DFT results

ThOs2P2 (Pnma), temperature: 300
functional: Boltzmann equation in PET-OMat, on a structure that the potential relaxed and DFT didn't
off-diagonal share of the lattice thermal conductivity at room temperature in an MLIP-based BTE calculation: 1.41 %
MLIP-BTE ratio of four-phonon to total scattering for heat-conducting modes at room temperature: 10.1 %
phonon mean free path at 50% cumulative lattice thermal conductivity at room temperature (BTE, machine-learning potential): 46.1 nm
κ_ph(300 K) along a from Boltzmann transport with a machine-learned force field: 7.22 W/m-K
MLIP-BTE κ_l ∥ b at room temperature: 9.34 W/m-K
c-axis phonon thermal conductivity κ_ph at room temperature (Boltzmann transport equation, MLFF): 6.33 W/m-K

Mg2HgZnSb4 (P21), (010) surface
functional: r2SCAN
surface formation energy: 0.4 J/m²

Nb4N5 (I4/m)
functional: r2SCAN
V/N: 11 Å3/atom
measured: volume 11.28 Å³/atom (diffraction)

TiRuGe (P-62m)
functional: r2SCAN
bulk modulus: 201 GPa

W2MnB2 (P4/mbm)
functional: r2SCAN
net spin moment: 0.0 μB/atom

CsPaO3 (Pm-3m)
functional: r2SCAN
net spin moment: 0.0 μB/atom

AgHg2GaTe4 (Pmn21), temperature: 300
functional: r2SCAN+rVV10
largest principal value of the r2SCAN BTE lattice thermal conductivity tensor at room temperature: 0.51 W/m-K
average lattice thermal conductivity κ_L at room temperature without isotope scattering (Boltzmann transport equation, r2SCAN): 0.46 W/m-K
four-phonon (4ph) share of scattering among the phonons responsible for heat transport at room temperature from the Peierls–Boltzmann equation in r2SCAN: 38.1 %
mean free path above which phonons carry half of the heat at room temperature (Boltzmann transport, r²SCAN): 13.1 nm
κ_ph,a (300 K, r2SCAN BTE): 0.51 W/m-K
r2SCAN lattice thermal conductivity κ_L in the b direction at room temperature from the phonon Boltzmann equation: 0.39 W/m-K

NiCoO2 (P21/m)
functional: r2SCAN
elastic shear modulus: 89 GPa
modulus of elasticity: 231 GPa

RuOs3 (P63/mmc)
functional: r2SCAN, with independent particles
imaginary refractive index k of the film at 193 nm: 3.02
index of refraction of the film at 193 nm: 1.04
layer thickness d (OD = 3, λ = 193 nm): 36 nm

LiMg2Si4As7 (P21)
functional: LDA
volumetric mass density: 3.75 g cm⁻³

ZnGaO(PO4) (P21/c)
functional: r2SCAN
ΔH_f: -2.1 eV atom⁻¹

Ga2Se3 (P61), temperature: 300
functional: Boltzmann equation in PET-MAD, on a structure that the potential relaxed and DFT didn't
orientationally averaged κ_ph at room temperature from the BTE with MLIP force constants: 3.58 W/m-K
κ_L along the highest-κ_L direction (BTE, MLIP, 300 K): 3.86 W/m-K
Boltzmann-transport lattice thermal conductivity κ_l along the poorest-conducting direction at room temperature from a machine-learned force field: 3.44 W/m-K
ratio of largest to smallest principal lattice thermal conductivity at room temperature from the phonon Boltzmann equation with a machine-learnt potential: 1.12
MLIP-BTE average κ_lat at room temperature with no isotope scattering: 3.66 W/m-K
mean relative phonon linewidth at room temperature (BTE, machine-learning potential): 1.12 %
measured: Ga2Se3 (phase not stated): thermal conductivity 0.005 W/(cm K), or 0.5 W/(m K) (298 K, lattice part)